Calculated properties

Experiment gives Li2EuGeS4 (I-42m) a = 6.545, c = 7.696 Å and a density of 3.694 g/cm³ (tetragonal, 173 K, calculated from X-ray cell).
Task: estimate the PBEsol result for Li2EuGeS4 in I-42m.
Answer: lattice constant a 6.490 Å, lattice constant c 7.468 Å, density 3.872 g/cm³, mean distance to the nearest neighbour 2.375 Å and shortest distance between two atoms 2.227 Å

Task: estimate the PBEsol result for a substitutional As impurity at the Co site in delafossite PtCoO$_{2}$ (1 in 7).
Answer: density of states within about 0.4 eV of the Fermi level 0.459 states/eV per atom

Q: What does PBEsol give for a Nb$_{2}$Ru(0 0 1) slab in I4/mmm (14.4 Å film)?
A: The surface energy is 3.33 J/m2.

Task: estimate the r2SCAN+SOC result for a ScPtIn$_{2}$(1 0 0) slab in I4/mmm (9.0 Å film).
Answer: work function 4.11 eV

Q: What does optPBE-vdW give for Hf3Au2CuAl3 in P-62m?
A: The density of states within about 0.2 eV of the Fermi level is 0.386 states/eV per atom.

Task: estimate the vdW-DF-cx result for RuIrO$_{4}$ in Cmmm.
Answer: density of states within about 0.4 eV of the Fermi level 0.504 states/eV per atom

Q: What does HSE06 give for a CaPdNiAl$_{5}$(0 1 0) slab in Imm2 (10.9 Å film)?
A: The density of states within about 0.2 eV of the Fermi level is 0.369 states/eV per atom.

Q: What does PET-OMat-S (machine-learned potential) give for Nb substituting for Sc in ScNi2P2 in P-3m1 (1 in 6)?
A: The substitution energy is 1.33 eV.

As measured, undoped BaTiO3 (tetragonal, P4mm) has a band gap of 3.3 eV.
Q: What does HSE06 give for a neutral Ba vacancy in BaTiO3 in Amm2 (30-atom cell)?
A: The theoretical widest gap near the Fermi level is 2.508 eV, the theoretical gap between filled and empty levels is 0.000 eV, the net spin moment of the cell is 2 μB and the largest spin moment on one atom is 0.614 μB.

Experiment gives Cr (bcc, Im-3m) a work function of 4.6 eV.
Task: estimate the PBEsol result for a Cr(3 1 1) slab in Im$\bar{3}$m (11.5 Å film).
Answer: work function 4.16 eV

Task: estimate the MGGAC result for a SrIrZn$_{2}$(10$\bar{1}$0) slab in P6$_{3}$/mmc (11.2 Å film).
Answer: density of states within about 0.2 eV of the Fermi level 0.391 states/eV per atom

Q: What does HSE06 give for a K$_{3}$BP$_{2}$(1 1 0) slab in C2/c (18.5 Å film)?
A: The surface energy is 0.24 J/m2.

Q: What does r2SCAN+SOC give for a neutral B interstitial in Y$_{3}$Cu$_{2}$Ga$_{7}$ in R$\bar{3}$m (48-atom cell)?
A: The density of states within about 0.4 eV of the Fermi level is 0.304 states/eV per atom.

Task: estimate the PBEsol result for a neutral Sn-site vacancy (site 3 of 4) in ZrSn$_{4}$S$_{2}$Se$_{8}$ in P3m1 (45-atom cell, from the pure elements) (remark: doubtful: it includes the strain energy of another functional's geometry).
Answer: formation energy 4.42 eV

Task: estimate the r2SCAN result for the (010) surface of Ga2AlPAs2 in Imm2 (7.9 Å film).
Answer: theoretical band gap 1.39 eV

Task: estimate the r2SCAN result for the (010) surface of CrIrNi in P21/m (6.2 Å film).
Answer: work function 5.26 eV